DFT results

Task: estimate the r2SCAN+D3(BJ) result for a neutral vanadium vacancy in SrAlVO5 (C2/c) (32-atom supercell, referenced to the pure elements).
Answer: E_f 13.01 eV

Q: What does GGA-PBEsol give for the MgGaAs(1 0 0) surface (C2) (11.1 Å thick layer)?
A: The valence band maximum below the vacuum level is 4.47 eV.

Q: What does MACE-MPA-0 (machine-learned potential) give for the TiMn2Ga5(1 0 0) surface (I4/mmm) (7.6 Å thick layer)?
A: The surface energy γ is 1.27 J m⁻².

Q: What does HSE give for MgCr5Se8 (F-43m)?
A: The calculated band gap is 0.00 eV.

Task: estimate the HSEsol result for the (100) surface of CsAgBiCl6 (C2) (10.7 Å film) (remark: doubtful: it includes the strain energy of another functional's geometry).
Answer: surface energy γ 0.07 J m⁻²

Task: estimate the BEEF-vdW result for Hf on the Sc site (site 2 of 2) in MgSc4Ag5 (P4/mmm) (1 in every 16 substituted).
Answer: density of states N(E) averaged over approximately EF ± 0.4 eV 0.950 states/eV per atom

Task: estimate the r2SCAN+SOC result for Ta5W4Pt (P4/mmm).
Answer: density of states N(E) averaged over approximately EF ± 0.2 eV 0.634 states/eV per atom

Task: estimate the DFT-LDA result for the (100) surface of AuSn (Pnma) (13.0 Å film) (remark: doubtful: it includes the strain energy of another functional's geometry).
Answer: surface energy γ 0.86 J m⁻²

Q: What does HSE give for LaNi2SbN (Cmcm)?
A: The density of states N(E) averaged over approximately EF ± 0.2 eV is 0.439 states/eV per atom.

Q: What does SevenNet-l3i5 (machine-learned potential) give for pyrite-type PtO2?
A: The V/N is 10.4 Å3/atom.

Q: What does HSE06+D3(BJ) give for the neutral O self-interstitial in TeP2O6F2 (P-3) (cell size N_atoms = 33)?
A: The calculated largest spacing between adjacent energy levels near the Fermi level is 5.127 eV and the calculated energy separation between the highest filled and lowest empty states is 5.127 eV.

Q: What does HSE give for Mg2ZnO3 (P2/m)?
A: The ΔHf is -2.38 eV atom⁻¹.

Task: estimate the r²SCAN result for Pb on the In site in LiZrPdIn (F-43m) (1 in every 8 substituted).
Answer: lattice constant a 6.526 Å, average distance from the impurity site to the 8 nearest atoms 2.859 Å and relative change in volume per atom 0.745 %

Task: estimate the PET-OMat-S (machine-learned potential) result for a neutral Ni vacancy in ScNi4Au (F-43m) (24-atom supercell, referenced to the pure elements).
Answer: E_f 1.30 eV

Q: What does HISS give for Fe2Pt2Pd5 (C2/m)?
A: The calculated band gap is 0.00 eV.

Q: What does r2SCAN+D3(BJ)-ATM give for Cd on the Zr site in ZrO2 (P42/nmc) (1 in every 16 substituted)?
A: The energy of substitution is 11.66 eV.

Q: What does WC give for V substituting for W in WCr (Pm-3m) (25% V)?
A: The density of states N(E) averaged over approximately EF ± 0.4 eV is 0.584 states/eV per atom.

As measured, GaTe (C2/m) has a volume of 29.94 Å³/atom (diffraction).
Q: What does r2SCAN+D3(BJ) give for m-GaTe?
A: The V/N is 30.4 Å3/atom.

Task: estimate the PET-OMat-S (machine-learned potential) result for a neutral Sc-on-Sb antisite in Ba2Sc2Sb2P (I4/mmm) (35-atom supercell, referenced to the pure elements).
Answer: E_f 3.83 eV

Task: estimate the r²SCAN result for the (100) surface of Ta2NbW5 (I4/mmm) (6.8 Å film).
Answer: calculated band gap 0.00 eV

Task: estimate the HSE result for the Mn2FeCo(1 0 0) surface (I4/mmm) (5.2 Å thick layer).
Answer: density of states N(E) averaged over approximately EF ± 0.2 eV 0.282 states/eV per atom, spin polarization P close to the Fermi level -5.16 % and maximum site-projected spin moment 3.941 Bohr magnetons

Task: estimate the DFT-LDA result for In3Sn (Pm-3m) (remark: doubtful).
Answer: density of states N(E) averaged over approximately EF ± 0.4 eV 0.533 states/eV per atom

Q: What does HSE give for the In4GeS3(1 0 0) surface (Pmmn) (8.3 Å thick layer) (remark: doubtful: it includes the strain energy of another functional's geometry)?
A: The surface energy γ is 0.30 J m⁻².

Measurements on Sr2CuO3 (Immm) find a volume of 14.54 Å³/atom (diffraction).
Task: estimate the GGA-PBEsol result for Sr2CuO3 (Immm).
Answer: V/N 14.2 Å3/atom